* Bi5O7Br (Cmce): r²SCAN shifted to the HSE06 gap + spin-orbit coupling index of refraction for a-polarized light (589 nm) 2.40, RI at 589 nm (along b) 2.42, refractive index nc at 589 nm 2.38
* AlVAsO6 (P42nm): r²SCAN+U shifted to the HSE06 gap no(589 nm) 2.17, refractive index nc at 589 nm 2.31
* TlInS2 (C2/c): r²SCAN+rVV10 shifted to the HSE06 gap RI at 589 nm (almost normal to the bc plane) 2.74, RI at 589 nm (along b) 2.78, n(589 nm) at 8° from c 2.99 [lab value: refractive index = 2.7 (at 700 nm, in the basal plane, 300 K, reflection and transmission)]
* Na2Pb3ZrS6 (C2/m): r²SCAN shifted to the HSE06 gap RI at 589 nm (along b) 3.05, refractive index at 589 nm in a direction 9° from the a axis 3.10, RI at 589 nm (close to the ab-plane normal) 3.47
* K4P4O12·2H2O (P-1): r²SCAN shifted to the HSE06 gap refractive index at 589 nm in a direction 26° from the a axis 1.50, n(589 nm) at 22° from the b axis 1.50, n(589 nm) at 11° from c 1.51
* CsKSn2Bi2 (P3m1): r²SCAN+rVV10 shifted to the HSE06 gap no(589 nm) 4.56, refractive index nc at 589 nm 3.24
* Rb2CrMoN4 (R3): r²SCAN shifted to the HSE06 gap no(589 nm) 4.81, refractive index nc at 589 nm 4.77
* BaP2S6 (C2/c): r²SCAN+rVV10 shifted to the HSE06 gap RI at 589 nm (almost normal to the bc plane) 2.38, n(589 nm) at 6° from c 2.40, RI at 589 nm (along b) 2.41
* C16H18N2O3S (P-1): r²SCAN+rVV10 shifted to the HSE06 gap refractive index at 589 nm in a direction 11° from the a axis 1.59, n(589 nm) at 14° from the b axis 1.90, n(589 nm) at 21° from c 1.96
* Sr2LaF7 (P3m1): r²SCAN shifted to the HSE06 gap no(589 nm) 1.53, refractive index nc at 589 nm 1.52
* LiMnAlO4 (Imma): r²SCAN+U shifted to the HSE06 gap index of refraction for a-polarized light (589 nm) 2.03, RI at 589 nm (along b) 2.22, refractive index nc at 589 nm 2.16
* In3AsSe3 (Cm): r²SCAN+rVV10 shifted to the HSE06 gap RI at 589 nm (along b) 2.97, n(589 nm) at 17° from c 3.11, refractive index at 589 nm in a direction 27° from the a axis 3.15
* TiICl2 (Amm2): r²SCAN+U+rVV10 shifted to the HSE06 gap index of refraction for a-polarized light (589 nm) 2.32, RI at 589 nm (along b) 2.22, refractive index nc at 589 nm 2.06
* NaCuGaF6 (P-31c): r²SCAN shifted to the HSE06 gap no(589 nm) 1.42, refractive index nc at 589 nm 1.39
* Ca3C3Br2 (Cmcm): r²SCAN shifted to the HSE06 gap index of refraction for a-polarized light (589 nm) 2.13, RI at 589 nm (along b) 2.14, refractive index nc at 589 nm 3.31
* TiO2(B): r²SCAN shifted to the HSE06 gap refractive index at 589 nm in a direction 11° from the a axis 2.27, RI at 589 nm (along b) 2.29, n(589 nm) at 28° from c 2.35 [lab value: TiO2 (rutile, P42/mnm): refractive index = 2.612 (at 598 nm, in the basal plane, 298 K)]
* C10H2I2O2S2 (P21/c): r²SCAN+rVV10 shifted to the HSE06 gap refractive index at 589 nm in a direction 3° from the a axis 2.03, RI at 589 nm (close to the ab-plane normal) 2.62, RI at 589 nm (along b) 2.72
* BiRuF6 (R-3): r²SCAN shifted to the HSE06 gap no(589 nm) 1.75, refractive index nc at 589 nm 1.77
* LiMnPaS4 (Imma): r²SCAN shifted to the HSE06 gap index of refraction for a-polarized light (589 nm) 2.62, RI at 589 nm (along b) 2.83, refractive index nc at 589 nm 2.83
* C11H15N3O7 (P-1): r²SCAN+rVV10 shifted to the HSE06 gap refractive index at 589 nm in a direction 27° from the a axis 1.51, n(589 nm) at 58° from c 1.96, n(589 nm) at 30° from the b axis 2.10
* MgPbAt4 (C2/m): r²SCAN+rVV10 shifted to the HSE06 gap refractive index at 589 nm in a direction 15° from the a axis 2.65, RI at 589 nm (along b) 2.74, n(589 nm) at 13° from c 2.84
* Na2PbTeO6 (Pnn2): r²SCAN shifted to the HSE06 gap index of refraction for a-polarized light (589 nm) 2.05, RI at 589 nm (along b) 1.99, refractive index nc at 589 nm 2.00
* RbTlBeBr4 (P21/m): r²SCAN shifted to the HSE06 gap + spin-orbit coupling refractive index at 589 nm normal to the bc plane 1.91, RI at 589 nm (along b) 1.94, refractive index nc at 589 nm 1.94
* C22H32CoN2O10 (P1): r²SCAN+rVV10 shifted to the HSE06 gap n(589 nm) at 26° from the b axis 1.57, refractive index at 589 nm in a direction 32° from the a axis 1.67, n(589 nm) at 36° from c 1.72